Simulation summary

Na3MoO4 (#31) by r²SCAN+U+rVV10 -> calculated least direct gap 1.66 eV
InGaTe3 (#9) by HSE06 -> calculated least direct gap 1.43 eV
Ge3As2Te6 (R-3m) by HSE06+D3 -> calculated least direct gap 0.13 eV, calculated band gap with spin-orbit coupling 0.00 eV, density 6.74 g/cm³, energy above competing phases 15 meV/atom [experimental value: density 6.29 g/cm³ (trigonal, X-ray density)]
GaSiTe (R-3m) by HSE06 -> calculated least direct gap 1.62 eV, calculated band gap with spin-orbit coupling 1.08 eV
Ca2SnO4 (P4122) by HSE06 -> calculated least direct gap 4.67 eV, density 4.29 g/cm³, energy above competing phases 27 meV/atom [experimental value: Ca2SnO4 (Pbam): band gap 5.05 eV]
NaTlO2 (#166) by HSE06 -> calculated least direct gap 1.88 eV
ordered MgSn0.5Si0.5P2 (#82) by HSE06 -> calculated least direct gap 2.32 eV
Ba2YGaTe5 (#36) by HSE06 -> calculated least direct gap 1.08 eV [experimental value: band gap 1.08 eV (powder, diffuse reflectance)]
ordered InTe0.5Se0.5 (#187) by HSE06 -> calculated least direct gap 0.76 eV, calculated band gap with spin-orbit coupling 0.63 eV
Li2SrGeS4 (I-42m) by HSE06+D3 -> calculated least direct gap 3.19 eV, calculated band gap with spin-orbit coupling 3.19 eV, density 3.17 g/cm³, energy above competing phases -47 meV/atom [experimental value: band gap 3.75 eV (powder, optical absorption edge), density 3.027 g/cm³ (tetragonal, X-ray density)]
gallium antimonate (GaSbO4) (#65) by HSE06 -> calculated least direct gap 3.05 eV, calculated band gap with spin-orbit coupling 3.06 eV
Ca2Ga2Se2S3 (#164) by HSE06 -> calculated least direct gap 1.87 eV, calculated band gap with spin-orbit coupling 1.83 eV
CaTa2O6 (Pmma) by HSE06 -> calculated least direct gap 4.84 eV, calculated band gap with spin-orbit coupling 4.26 eV, density 6.24 g/cm³, energy above competing phases 55 meV/atom [experimental value: CaTa2O6 (phase not stated): band gap 4.0 eV]
Ag2CdGeSe3S (#8) by HSE06+D3 -> calculated least direct gap 1.12 eV, calculated band gap with spin-orbit coupling 1.07 eV, density 5.67 g/cm³, energy above competing phases 20 meV/atom
MgB4 (Pnma) by HSE06 -> calculated least direct gap 1.10 eV
YCuTe2 (#122) by HSE06 -> calculated least direct gap 2.10 eV, calculated band gap with spin-orbit coupling 1.86 eV [experimental value: YCuTe2 (low-temperature trigonal, P-3m1): band gap 0.6 eV (ceramic)]